Within MACE-MPA-0 (machine-learned potential), Cd₂Zn₂SSe₃ [Pm, no. 6] is found to have a volume per atom of 25.9 Å3/atom.
titanium (Ti) [Fm3̄m, no. 225] was studied in SevenNet-l3i5 (machine-learned potential), where its volume per atom equals 17.3 Å3/atom. Measurements on Ti (P63/mmc) find a volume of 17.66 Å³/atom (diffraction).
Within PBE, YRh₅ [P6/mmm, no. 191] is found to have a volume per atom of 17.2 Å3/atom. In experiments on YRh5 (P6/mmm), the volume is 16.38 Å³/atom (diffraction).
Within PW91, ordered Mg₃As₀.₅P₁.₅ [R3̄m, no. 166] is found to have a volume per atom of 22.3 Å3/atom.
Within r2SCAN, ordered In₀.₇₅Ga₀.₂₅Te [I422, no. 97] is found to have a volume per atom of 32.2 Å3/atom.
B₄N₃P [Cm, no. 8] was studied in PBEsol, where its volume per atom equals 8.9 Å3/atom.
Within LDA, TaZr₃Si₄ [Pm, no. 6] is found to have a volume per atom of 16.4 Å3/atom.
Within MACE-MPA-0+D3(BJ) (machine-learned potential), InGa3SeS3 [P3m1] is found to have a volume per atom of 24.0 Å3/atom.